First-principles data

Calculations on lithium silver tantalum selenide (LiAgTa₂Se₆) (R3) with r²SCAN (remark: doubtful) yield a ⟨ε_∞⟩ of 15.43 and a directionally averaged long-wavelength refractive index of 3.929.
With r²SCAN, we obtain for LaCo2Al (R-3m) a computed E_gap of 0.00 eV.
Calculations on HgZnSeTe (P3m1) with PBEsol yield a lowest zone-centre optic mode frequency (negative when imaginary) of 14.84 cm⁻¹.
With GFN1-xTB (tight binding), we obtain for InGa3P2As2 (R3m) (+2.25% shear strain between [0001] and [1-100]) an E(ε) − E(0) of 1.022 meV/atom and a shear stress τ of 0.621 GPa.
With HISS, we obtain for In₇PAs₆ (R3m) (+2% strain applied along the [112̄0] axis) a computed E_gap of 0.80 eV.
With PBEsol, we obtain for Mg2Pd (I4/mcm) a bulk resistivity at room temperature of 7.5 μΩ-cm.
Calculations on rubidium potassium aluminum fluoride (Rb₂KAlF₆) (P3̄m1) with DD-r²SCANH+SOC yield a computed minimum direct energy gap of 11.96 eV.
With TM, we obtain for MgMoN2 (P63/mmc) (+2% uniaxial strain along [0001]) a volume of 9.8 A^3/atom. Measurements on unstrained MgMoN2 (P63/mmc) find a volume of 9.68 Å³/atom (298 K, diffraction).
With HSE06, we obtain for lanthanum zinc platinum oxide (La₂ZnPtO₆) (R3̄) a computed minimum direct energy gap of 3.526 eV.
Calculations on β-HgI₂ (under 1 GPa) with PBEsol+D3(BJ) (remark: doubtful) yield a lowest zone-centre optic mode frequency (negative when imaginary) of 26.55 cm⁻¹.
Calculations on CdAlBiTe (R3m) with PBEsol yield a shear modulus (VRH average) of 18.32 GPa, a VRH Young's modulus of 47.95 GPa, an elastic constant C11 of 69.17 GPa, an elastic constant C12 of 29.34 GPa, an elastic constant C13 of 25.42 GPa and an elastic constant C33 of 78.17 GPa.
With HSE06, we obtain for CoIrGe2 (Pmn21) (-2% uniaxial strain along [010]) (remark: doubtful: it relaxed to a cell whose proportions differ from the given one's by over 8%; without LO-TO splitting) a highest phonon wavenumber at q = 0 (without LO–TO splitting) of 301 cm⁻¹.
With r²SCAN, we obtain for HgCd₄Se₂Te₃ (R3m) a hole effective mass m_h* harmonically averaged over directions of 0.146 m0.
Calculations on intermetallic VFeIrPt (Pmmm) with vdW-DF2 (remark: doubtful) yield a magnetic moment per atom of 0.41 Bohr magnetons per atom.
With HSE06, we obtain for Pd4Se (P-421c) (+3.6% uniaxial strain along [001]) a lowest zone-centre optic mode frequency (negative when imaginary) of 65.08 cm⁻¹.
With PBEsol, we obtain for lead cadmium selenide (PbCd₃Se₄) (Cm) a bulk modulus B of 34 GPa.
Calculations on strontium ruthenium rhodium phosphide (SrRuRhP₂) (I4̄m2) with SevenNet-l3i5 (machine-learned potential) yield a shear modulus (VRH average) of 26.42 GPa, a VRH Young's modulus of 71.74 GPa, an elastic constant C11 of 179.0 GPa, an elastic constant C12 of 97.13 GPa, an elastic constant C13 of 52.31 GPa and an elastic constant C33 of 81.44 GPa.
With optB86b-vdW, we obtain for intermetallic Hf₂VIn (P4/mmm) an E_f of -0.08 eV atom⁻¹.
With HSE06, we obtain for GeHfO₄ (P2₁/c) a computed E_gap of 4.45 eV.
Calculations on Ba₂Ni₂SnSbGe₄ (Amm2) with optB86b-vdW yield a near-Fermi-level density of states (DOS, window half-width ≈ 0.2 eV) of 0.372 states/eV per atom.
Calculations on LuCoPO (P4/nmm) ((001) in-plane biaxial strain of +0.75%) with PBEsol yield a magnetic moment per atom of 0.11 Bohr magnetons per atom.
Calculations on titanium gallium silicide (TiGaSi) (Cmcm) (under 12 GPa) with HISS yield a computed E_gap of 0.00 eV.
With r²SCAN, we obtain for hafnium tantalum tungsten silicide (Hf₄TaW₃Si₄) (I4̄2m) a near-Fermi-level density of states (DOS, window half-width ≈ 0.4 eV) of 0.447 states/eV per atom.
With LDA, we obtain for ScGaAlN3 (P3m1) (+0.5% uniaxial strain along [1-100]) a computed minimum direct energy gap of 1.892 eV.